According to LDA, a sheet of IrO2 (+2% biaxial strain in its plane) has a lowest optical phonon at the zone centre (negative if imaginary) of 403.2 cm⁻¹.
According to PET-OMAD-S (machine-learned potential), La3Mo2N3O4 [I-4m2] has a lowest optical phonon at the zone centre (negative if imaginary) of -45.18 cm⁻¹.
At the PBE level, α-CaF2 (-0.5% uniaxial strain along [001]) shows a lowest optical phonon at the zone centre (negative if imaginary) of 235.4 cm⁻¹.
At the r²SCAN+rVV10 level, NbTiS4 [P-6m2, #187] shows a lowest optical phonon at the zone centre (negative if imaginary) of 26.18 cm⁻¹.
At the MACE-MPA-0 (machine-learned potential) level, NaLiMn2S4 [Pm, #6] shows a lowest optical phonon at the zone centre (negative if imaginary) of 34.99 cm⁻¹.
According to RPBE, HfGeSi2O8 [Immm, #71] has a lowest optical phonon at the zone centre (negative if imaginary) of 31.97 cm⁻¹.
At the SevenNet-0 (machine-learned potential) level, SnWO5 [I4mm] shows a lowest optical phonon at the zone centre (negative if imaginary) of -131.6 cm⁻¹.
According to PBE, B2 MgAg (-1.5% uniaxial strain along [110]) has a lowest optical phonon at the zone centre (negative if imaginary) of 191.6 cm⁻¹.
According to LDA, Al2CS [R3m, #160] has a lowest optical phonon at the zone centre (negative if imaginary) of 144.8 cm⁻¹.
At the PET-OMat-S+D3(BJ) (machine-learned potential) level, ordered Ga0.5Al0.5N [P3m1, #156] shows a lowest optical phonon at the zone centre (negative if imaginary) of 182.4 cm⁻¹.
At the PBEsol level, ordered AlAs0.5Sb0.5 [P-4m2, #115] shows a lowest optical phonon at the zone centre (negative if imaginary) of 74.21 cm⁻¹.
At the PBE level, θ-TaN (+3.6% uniaxial strain along [0001], other dimensions held) shows a lowest optical phonon at the zone centre (negative if imaginary) of 456.1 cm⁻¹.
According to PBE, CsO3Cl [R3m, #160] (+1.5% biaxial strain in the (11-20) plane, other dimensions held) has a lowest optical phonon at the zone centre (negative if imaginary) of 49.82 cm⁻¹, a mean electronic relative permittivity of 2.332 and a long-wavelength refractive index (mean over directions) of 1.527. In experiments on unstrained CsO3Cl (R3m), the refractive index is 1.508 (powder, at 589 nm, along c, grain immersion in white light).
According to PET-OMAD-S+D3(BJ) (machine-learned potential), InGaPSb [Pmm2, #25] has a lowest optical phonon at the zone centre (negative if imaginary) of 50.87 cm⁻¹.
According to PBEsol, GaAl2P3 [P3m1, #156] has a lowest optical phonon at the zone centre (negative if imaginary) of 83.00 cm⁻¹, a mean electronic relative permittivity of 9.071, a long-wavelength refractive index (mean over directions) of 3.012 and a birefringence (extraordinary less ordinary index) of -0.017.
At the LDA level, L12 ScGa3 [Pm-3m, #221] shows a lowest optical phonon at the zone centre (negative if imaginary) of 138.0 cm⁻¹.
At the PET-OMat-S (machine-learned potential) level, TaNbCo6Al4 [Pmm2, #25] shows a lowest optical phonon at the zone centre (negative if imaginary) of 110.3 cm⁻¹.
At the vdW-DF-C09 level, CaH2 [Fm-3m, #225] (at 4.5 GPa) shows a lowest optical phonon at the zone centre (negative if imaginary) of 777.2 cm⁻¹.
At the rigid-ion Morse (force field) level, Zr3GeO8 [Pmm2, #25] (remark: doubtful: it relaxed to a cell whose proportions differ from the given one's by over 8%) shows a lowest optical phonon at the zone centre (negative if imaginary) of 101.2 cm⁻¹.
At the MACE-MPA-0 (machine-learned potential) level, GaAl3O6 [R3] shows a lowest optical phonon at the zone centre (negative if imaginary) of 209.4 cm⁻¹.
According to SevenNet-l3i5 (machine-learned potential), antiperovskite Sc3AlC has a lowest optical phonon at the zone centre (negative if imaginary) of 170.4 cm⁻¹.
At the PET-OMAD-S (machine-learned potential) level, tetragonal ZrO2 (+2.4% biaxial strain in the (001) plane) shows a lowest optical phonon at the zone centre (negative if imaginary) of 67.74 cm⁻¹.
At the MACE-MPA-0 (machine-learned potential) level, ordered InSb0.25As0.75 [P-43m, #215] (+2% biaxial strain in the (001) plane) shows a lowest optical phonon at the zone centre (negative if imaginary) of 49.16 cm⁻¹.
According to PET-OMAD-S (machine-learned potential), Si-III has a lowest optical phonon at the zone centre (negative if imaginary) of 107.0 cm⁻¹.